First-principles data

crystal, symmetry, case, method, remark, result, experimental value
zinc-blende BeS, F-43m, "Bi substituting for Be, 12.5% Bi", r2SCAN, -, calculated max. energy gap near EF 0.916 eV; calculated HOMO-LUMO gap 0.000 eV, undoped BeS (F-43m): band gap = 5.5 eV
tetragonal AlGaBeTe4, I-4, "neutral gallium-on-aluminum antisite, simulation box of 35 atoms", r2SCAN+D4, -, calculated max. energy gap near EF 1.339 eV; calculated HOMO-LUMO gap 1.339 eV, -
monoclinic LuH2O2Cl, P2_1/m, "neutral lutetium vacancy, simulation box of 24 atoms", DD-PBE0, -, calculated max. energy gap near EF 3.888 eV; calculated HOMO-LUMO gap 2.574 eV; total spin magnetic moment of the cell 3 μB; maximum site-projected spin moment 1.020 μB, -
tetragonal strontium hafnate, I4/mcm, "magnesium substituting for hafnium, site fraction 1/8", HSE12s, -, calculated max. energy gap near EF 5.196 eV; calculated HOMO-LUMO gap 0.000 eV; total spin magnetic moment of the cell 2 μB; maximum site-projected spin moment 0.424 μB, "undoped SrHfO3 (cubic perovskite, Pm-3m): band gap = 6.1 eV"
monoclinic Al5InAs6, C2, "neutral arsenic-on-indium antisite, simulation box of 48 atoms", rMGGAC, doubtful, calculated max. energy gap near EF 1.202 eV, -
triclinic NbSeO5, P1, "neutral oxygen vacancy (site 10 of 10), simulation box of 28 atoms", DD-RSH-CAM, -, calculated max. energy gap near EF 5.367 eV; calculated HOMO-LUMO gap 5.367 eV, -
ZrGeO4, I41/a, "V substituting for Ge, 1 in 8", LDA, -, calculated max. energy gap near EF 2.374 eV; calculated HOMO-LUMO gap 0.054 eV, -
orthorhombic Cu3PS4 (copper thiophosphate), Pmn2_1, -, DD-RSH-CAM, -, calculated max. energy gap near EF 2.558 eV; calculated HOMO-LUMO gap 2.558 eV, -
C40 chromium disilicide, P6_222, -, PBEsol0, -, calculated max. energy gap near EF 2.050 eV; calculated HOMO-LUMO gap 2.050 eV, "band gap = 0.4 eV (hexagonal C40, quoted from earlier experiments)"
orthorhombic ZnMgSiO4, Pmc2_1, "neutral silicon vacancy, simulation box of 28 atoms", HSE06, doubtful, calculated max. energy gap near EF 2.574 eV; calculated HOMO-LUMO gap 1.026 eV; total spin magnetic moment of the cell 2 μB; maximum site-projected spin moment 0.699 μB, -
monoclinic ordered Mg0.25Zn0.75S, Cm, -, HSE06, -, calculated max. energy gap near EF 3.585 eV; calculated HOMO-LUMO gap 3.585 eV, "Mg0.25Zn0.75S (alloy, P63mc): band gap = 3.95 eV (film, 300 K, optical transmission)"
wurtzite-kesterite ZnAg2SiS4, -, "lead substituting for silver (site 1 of 2), site fraction 1/8", HSE06, -, calculated max. energy gap near EF 2.679 eV; calculated HOMO-LUMO gap 0.000 eV, "undoped ZnAg2SiS4 (monoclinic, Pc): band gap = 3.28 eV (direct)"
orthorhombic Sc4Y3N7, Immm, "carbon substituting for nitrogen (site 3 of 4), site fraction 1/14", HSE06, "doubtful: a hybrid seldom loses a moment, so this one has probably kept a false state from its start", calculated max. energy gap near EF 0.277 eV; calculated HOMO-LUMO gap 0.000 eV; total spin magnetic moment of the cell 0.000 μB; maximum site-projected spin moment 0.000 μB, -
monoclinic CdAg2SiS2Se2, C2, "tellurium substituting for selenium, site fraction 1/8", HSE06, -, calculated max. energy gap near EF 1.540 eV; calculated HOMO-LUMO gap 1.540 eV, -
RbScCr2O8, C2/m, "neutral Li interstitial, 36-atom cell", GW (G0W0@r2SCAN), -, calculated max. energy gap near EF 2.471 eV; calculated HOMO-LUMO gap 2.446 eV, -
orthorhombic Al3InPAs3, Pmm2, -, HSE06, -, calculated max. energy gap near EF 1.894 eV; calculated HOMO-LUMO gap 1.894 eV, -
VGeO4, I-4, "neutral V interstitial, 30-atom cell", HSE06, doubtful, calculated max. energy gap near EF 0.838 eV, -
hexagonal Bi2Ge3O9, P6_3/m, "cadmium substituting for bismuth, site fraction 1/4", HSE06, -, calculated max. energy gap near EF 3.350 eV; calculated HOMO-LUMO gap 0.441 eV; total spin magnetic moment of the cell 1 μB; maximum site-projected spin moment 0.162 μB, -
rock-salt PbTe, Fm-3m, "Mg substituting for Pb, 1 in 16", PBEsol, -, calculated max. energy gap near EF 0.636 eV; calculated HOMO-LUMO gap 0.636 eV, undoped PbTe (Fm-3m): band gap = 0.31 eV (direct)
tetragonal Pd4Zr3Sb4, I-42m, "neutral zirconium vacancy (site 2 of 2), simulation box of 33 atoms", PBEsol, -, calculated max. energy gap near EF 0.258 eV; calculated HOMO-LUMO gap 0.000 eV, -
Cd2ZnS3, P63mc, -, HSE06, -, calculated max. energy gap near EF 2.369 eV; calculated HOMO-LUMO gap 2.369 eV, -
SnGe3O8, Pmmm, -, M06-2X, -, calculated max. energy gap near EF 7.630 eV; calculated HOMO-LUMO gap 7.630 eV, -
hexagonal GaInO3, -, "sodium substituting for indium, site fraction 1/6", HSE06, -, calculated max. energy gap near EF 2.722 eV; total spin magnetic moment of the cell 2 μB; maximum site-projected spin moment 0.269 μB, "undoped GaInO3 (β-Ga2O3 type, C2/m): band gap = 3.3 eV (approximate)"
trigonal ZrP2O6F2, P-3, "neutral phosphorus vacancy, simulation box of 33 atoms", HSE06+D3(BJ), -, calculated max. energy gap near EF 3.126 eV; calculated HOMO-LUMO gap 3.126 eV; maximum site-projected spin moment 1.293 μB, -